First-principles data

orthorhombic LaMgFe$_{2}$Al$_{7}$ (Pbam) was studied in r2SCAN, where its zz component of the La electric-field-gradient tensor in its principal axis system equals -9.00 ×10²¹ V/m², its EFG asymmetry (La) equals 0.36, its magnitude of C$_{Q}$(La) equals 44.8 MHz, its highest nuclear quadrupole resonance frequency of lanthanum equals 9.48 MHz, its zz component of the Mg electric-field-gradient tensor in its principal axis system equals -2.88 ×10²¹ V/m² and its EFG asymmetry (Mg) equals 0.27. Within r2SCAN+rVV10, Y8Si3Te3S (R-3m) is found to have a rigidity modulus of 42.1 GPa, a Young's modulus E of 104 GPa, a Poisson's ratio (μ) of 0.23, a mass per unit volume of 4.85 g/cm³, a K of 65.1 GPa and a universal elastic anisotropy index of 0.93. rhombohedral Ce$_{2}$SF$_{4}$ (R-3m) was studied in HSE06, where its calculated energy gap equals 4.11 eV. monoclinic SrBiCoRuO$_{6}$ (Pc) was studied in r2SCAN+U, where its mean Bader basin volume V$_{Bader}$ of Sr equals 15.5 Å^3, its mean Bader basin volume V$_{Bader}$ of Bi equals 17.2 Å^3, its mean Bader basin volume V$_{Bader}$ of Co equals 8.9 Å^3, its mean Bader basin volume V$_{Bader}$ of Ru equals 9.8 Å^3 and its mean Bader basin volume V$_{Bader}$ of O equals 12.1 Å^3. Within r2SCAN, La4B4Cl5 (C2/m) is found to have a K$_{0}$ of 34 GPa. Within r2SCAN, L10 CoPt (P4/mmm) is found to have a ħω_p of 6.98 eV, a root mean square (RMS) electron velocity on the Fermi surface of 6.00 ×10⁵ m/s, a ρ$_{0}$ × λ of 7.32 ×10⁻¹⁶ Ω m², an ω$_{p}$,min of 6.38 eV, a largest principal plasma frequency of 7.26 eV and an electrical resistivity times electron mean free path (ρ·λ) for transport along the best axis of 6.67 ×10⁻¹⁶ Ω m². BaAg3Al5 (Cmcm) was studied in r2SCAN, where its small-sphere absorption in water over the 400–700 nm range equals 13 μm²/μm³ and its small-sphere absorption in water over the 700–1350 nm range equals 4.6 μm²/μm³. orthorhombic Y$_{2}$CuInS$_{4}$ (Cmcm) was studied in r2SCAN, where its zz component of the In electric-field-gradient tensor in its principal axis system equals 3.35 ×10²¹ V/m², its EFG asymmetry (In) equals 0.16, its magnitude of C$_{Q}$(In) equals 62.5 MHz and its highest nuclear quadrupole resonance frequency of indium equals 10.4 MHz. Within r2SCAN, tetragonal Y$_{8}$Ge$_{5}$Sb (I-4) is found to have a mean Bader basin volume V$_{Bader}$ of Y of 17.3 Å^3, a mean Bader basin volume V$_{Bader}$ of Ge of 35.2 Å^3 and a mean Bader basin volume V$_{Bader}$ of Sb of 39.5 Å^3. filled β-Mn-type Mo$_{3}$Pt$_{2}$N was studied in r2SCAN, where its perceptual lightness L* equals 84, its CIELAB a* equals -2, its CIE b* equals 1 and its metric chroma C*$_{ab}$ equals 2. rhombohedral SrHfP$_{2}$ (R3m) was studied in r2SCAN, where its DOS at E$_{F}$ with SOC equals 0.11 per eV per atom. monoclinic Ba$_{5}$V$_{5}$O$_{14}$ (C2) was studied in r2SCAN+U, where its calculated E$_{g}$^dir equals 0.52 eV. Within r2SCAN+U+rVV10, MgMn3Br8 (R-3m) is found to have a magnetic moment per atom of 0.00 μ_B/atom. tetragonal Hf$_{2}$FeNiIr$_{2}$Al$_{2}$ (P-4m2) was studied in r2SCAN, where its C11 equals 316 GPa, its C12 equals 108 GPa, its C13 equals 151 GPa, its C33 equals 282 GPa, its C44 equals 98.3 GPa and its C66 equals 31.8 GPa. triclinic K$_{2}$NbBrCl$_{6}$ (P1) was studied in r2SCAN+rVV10, where its E above hull equals 80 meV per atom, its cohesive energy per atom equals 3.55 eV atom⁻¹ and its mass per unit volume equals 2.30 g/cm³. rhombohedral Rb$_{2}$NaNiBr$_{6}$ (R-3m) was studied in r2SCAN+U+rVV10, where its ΔH$_{f}$ equals -1.29 eV atom⁻¹. Within r2SCAN, monoclinic Li$_{2}$RuO$_{3}$ (C2/m) is found to have a largest magnetic moment from the spin density integrated over an atomic sphere of 0.58 Bohr magnetons. Within r2SCAN, monoclinic Na$_{3}$PaS$_{4}$ (P2/c) is found to have a ΔH$_{f}$ of -1.70 eV atom⁻¹. Within r2SCAN, monoclinic Y$_{2}$PdPt (P2$_{1}$/m) is found to have a DOS at E$_{F}$ with SOC of 0.58 per eV per atom. monoclinic FeRhAs (P2$_{1}$/m) was studied in r2SCAN, where its mean Bader basin volume V$_{Bader}$ of Fe equals 10.5 Å^3, its mean Bader basin volume V$_{Bader}$ of Rh equals 15.8 Å^3 and its mean Bader basin volume V$_{Bader}$ of As equals 15.0 Å^3. Within HSE06, orthorhombic Cs$_{2}$CuNbS$_{4}$ (Fddd) is found to have a calculated E$_{g}$^dir of 3.05 eV and a calculated band gap including spin-orbit coupling of 2.66 eV. Os (P63/mmc) was studied in r2SCAN, where its unscreened free-carrier plasma energy ħω_p equals 8.61 eV, its solar absorptance α$_{s}$ (opaque) equals 36 %, its T$_{lum}$ (film thickness 10 nm) equals 22 % and its average interband ε₂ between 800 and 2500 nm equals 18. Ti2Ru5GeB2 (P4/mbm) was studied in r2SCAN, where its ΔH$_{f}$ equals -0.65 eV atom⁻¹. Within r2SCAN, trigonal Bi$_{2}$CdO$_{6}$ (P321) is found to have a cell volume per atom of 13.9 Å3/atom. As measured, Bi2CdO6 (P321) has a volume of 13.93 Å³/atom (diffraction). Within r2SCAN, CsAgSnF6 (P312) is found to have an E above hull of 22 meV per atom, a cohesive energy per atom of 3.86 eV atom⁻¹, a mass per unit volume of 4.04 g/cm³ and a DFT+SOC formation energy of -2.515 eV atom⁻¹. Within r2SCAN shifted to the HSE06 gap, cubic FrPdF$_{3}$ (Pm-3m) is found to have a static index of refraction (electronic only) of 1.93, an optical dielectric constant of 3.71, a real part of the complex refractive index at 589 nm of 2.02, an Abbe number V$_{d}$ of 12, a direct absorption edge (α = 1 μm⁻¹) of 4.04 eV and a calculated absorption threshold measured from the band-gap energy of 0.41 eV. C18H16CdN14O2 (P-1) was studied in HSE06, where its calculated E$_{g}$^dir equals 4.34 eV and its calculated band gap including spin-orbit coupling equals 4.30 eV. trigonal LaRuSbO$_{6}$ (P312) was studied in r2SCAN, where its distance between the nearest antimony and oxygen atoms equals 1.99 angstrom, its distance between the nearest ruthenium and oxygen atoms equals 2.00 angstrom and its distance between the nearest lanthanum and oxygen atoms equals 2.46 angstrom. Within r2SCAN+rVV10, monoclinic Cs$_{7}$Fe$_{4}$S$_{8}$ (Cc) is found to have a slope of E$_{g}$ versus pressure of 21.4 meV/GPa, a calculated band gap volume deformation potential of -0.47 eV, a calculated volume deformation potential of the minimum direct band gap of 0.64 eV, a slope of ln(magnetic moment) vs. ln(volume) of 0.10 and a K of 22.1 GPa. SrAu2InAl (I-4m2) was studied in r2SCAN, where its calculated band gap including spin-orbit coupling equals 0.00 eV. tetragonal SrRh$_{4}$Zn$_{8}$ (I4/mmm) was studied in r2SCAN, where its interband imaginary permittivity ε″ at 3 eV equals 11 and its interband imaginary permittivity ε″ at 5 eV equals 5.9. Within r2SCAN, Na2SrZn2S4 (C2/m) is found to have a ΔH$_{f}$ of -1.38 eV atom⁻¹.